Simulation summary

Formula, Symmetry, Case, Theory, Remark, Result, experiment
TiMoN2, P-3m1, on the lattice of HfMoN2, r2SCAN+rVV10, doubtful, density of states within about 0.2 eV of the Fermi level 0.293 states/eV per atom, -
orthorhombic Ba5P4, "Pnma, no. 62", uniaxial strain ε = -0.8% along [001], CHGNet 0.3.0+D3(BJ) (machine-learned potential), doubtful, volume 31.7 Å³ per atom, unstrained Ba5P4 (Pnma): volume = 32.10 Å³/atom (diffraction)
monoclinic Si4GeC2Sn, "Pm, no. 6", "Pm ordered phase, 57% dissimilar pairs", GGA-PBE, -, volume 16.9 Å³ per atom, -
In2SeS, -, "nanosheet, uniaxially strained in-plane by +2%, normal to a shortest lattice vector", PBEsol+D3, -, ionization potential 6.11 eV, -
Ga2AlN3, P3m1, +1.6% uniaxial strain along [0001], DFT-LDA, -, "energy relative to the unstrained cell 3.350 meV/atom; uniaxial stress, positive in tension 6.188 GPa", -
Sr3ZrTi2O9, Cmmm, -, rigid-ion Morse (force field), -, bulk modulus 171 GPa, -
rock-salt SnSe, "Fm-3m, no. 225", using the PbSe cell parameters, RPBE, -, calculated band gap 0.00 eV, unstrained SnSe (Pnma): band gap = 0.9 eV (approximate)
hexagonal Al6CuRh, "P-6m2, no. 187", pressure: 2.5 GPa, DFT-LDA, -, density of states within about 0.2 eV of the Fermi level 0.335 states/eV per atom, -
monoclinic Ti2NiCoPd2Si2, "Pm, no. 6", -, GGA-PBE, -, calculated band gap 0.00 eV, -
WSSe, -, "sheet, +1.2% biaxial strain in its plane", GGA-PBEsol, doubtful, ionization potential 5.83 eV, -
trigonal VTiHfN3, "P3m1, no. 156", -, r2SCAN meta-GGA, -, density of states within about 0.4 eV of the Fermi level 0.511 states/eV per atom, -
orthorhombic FeGe2, "Fmmm, no. 69", -, GGA-PBEsol, -, longest distance from Ge to its first shell of neighbours 3.115 Å, -
tetragonal NiMnInAl, "P4/mmm, no. 123", +3% isotropic strain within the (001) plane, GGA-PBE, -, strain normal to the (001) plane -3.462 %, -
Sc2PtCdZn2, Amm2, +2.4% shear strain between [100] and [010], PET-OMAD-S (machine-learned potential), -, energy relative to the unstrained cell 1.490 meV/atom; shear stress 1.165 GPa, -
orthorhombic SnSi3C2Ge2, "Pmm2, no. 25", +2.4% biaxial (100) strain at constant perpendicular cell length, GGA-PBEsol, -, "density of states within about 0.2 eV of the Fermi level 0.239 states/eV per atom; energy relative to the unstrained cell 13.68 meV/atom; mean in-plane stress, positive in tension 5.436 GPa", -
rhombohedral MoZrN2, "R-3m, no. 166", -, MACE-MPA-0 (machine-learned potential), -, formation energy -0.90 eV per atom, -
hexagonal BP, "P-6m2, no. 187", -, GGA-PBE, -, density of states within about 0.2 eV of the Fermi level 0.298 states/eV per atom; mean Fermi velocity 15.14 10⁵ m/s, -
trigonal Cd3SeTe2, "P3m1, no. 156", pressure: 3 GPa, HSE06@PBE, -, calculated band gap 1.16 eV, -
trigonal Sn6C5Ge, "P3m1, no. 156", -, revPBE, -, calculated band gap 0.00 eV, -
tetragonal InLaSb, "I4_1md, no. 109", pressure: 0.5 GPa, r2SCAN meta-GGA, -, density of states within about 0.2 eV of the Fermi level 0.372 states/eV per atom, -
trigonal CrMo2TaN4, "P3m1, no. 156", pressure: 3 GPa, DFT-LDA, doubtful, volume 9.4 Å³ per atom, -
hexagonal ZrTa4N5, "P-6m2, no. 187", -, PET-OMat-S (machine-learned potential), -, bulk modulus 308 GPa, -
matlockite-type BaFCl, "P4/nmm, no. 129", -, PBEsol+D3, -, volume 22.3 Å³ per atom, volume = 23.56 Å³/atom (diffraction)
monoclinic CuAgLiS2, "C2/m, no. 12", -, GGA-PBEsol, -, formation energy -0.27 eV per atom, -
cubic BiLiPd2, "Fm-3m, no. 225", -, GGA-PBE, -, formation energy -0.43 eV per atom, -
tetragonal TiLaKO4, "P4/nmm, no. 129", +0.8% isotropic strain within the (001) plane, DFT-LDA, -, mean electron effective mass 0.78 electron masses, -
monoclinic PtFeGe2, "P2_1, no. 4", -, GGA-PBE, -, lattice constant a 4.790 Å; lattice constant b 4.710 Å; lattice constant c 5.319 Å; density 10.97 g/cm³; mean distance to the nearest neighbour 2.453 Å; β of the conventional cell 91.18 °, -
InBiSb4Te9, -, "nanosheet, biaxial in-plane strain ε = +1.6%", GGA-PBEsol, doubtful, electron affinity 4.63 eV, -
hexagonal AlMn3Hf2, "P6_3/mmc, no. 194", -, GGA-PBE, -, formation energy -0.32 eV per atom, -
cubic perovskite RuSrO3, -, pressure: 7.5 GPa, GGA-PBE, -, net magnetic moment 0.30 μB per atom, "RuSrO3 (orthorhombic distorted perovskite (GdFeO3 type), Pnma) at ambient pressure: saturation moment per atom = 0.28 μB (high-field magnetization)"
orthorhombic Al6Cu5Ir, "Pmmm, no. 47", -, GGA-PBEsol, -, volume 13.0 Å³ per atom, -
B1 TiC, -, -, GGA-PBE, without LO-TO splitting, highest zone-center phonon frequency 512 cm⁻¹, -